First-principles data

Calculations on La2Mn3CuGe4 (P-4m2) with r2SCAN yield an atomic volume of 19.4 Å3/atom.

With r2SCAN+rVV10, we obtain for ordered Hg0.5Zn0.5Te0.25S0.75 (C2) an atomic volume of 24.2 Å3/atom.

Calculations on Ni2N (P4/mmm) with r2SCAN yield an atomic volume of 9.3 Å3/atom.

With r2SCAN+U, we obtain for Ni2Gd2O5 (P4/mmm) an atomic volume of 11.5 Å3/atom.

Calculations on Cr2VC2 (Cmc21) with PBEsol yield an atomic volume of 8.9 Å3/atom. When Cr2VC2 (Cmcm) is measured, the volume is 9.27 Å³/atom (diffraction).

Calculations on CuNbGe (P4/nmm) with r2SCAN yield an atomic volume of 14.7 Å3/atom.

With r2SCAN, we obtain for Mg2TeO5 (C2/c) an atomic volume of 11.1 Å3/atom.

With r2SCAN+rVV10, we obtain for InZnAgTe3 (Cm) an atomic volume of 31.7 Å3/atom.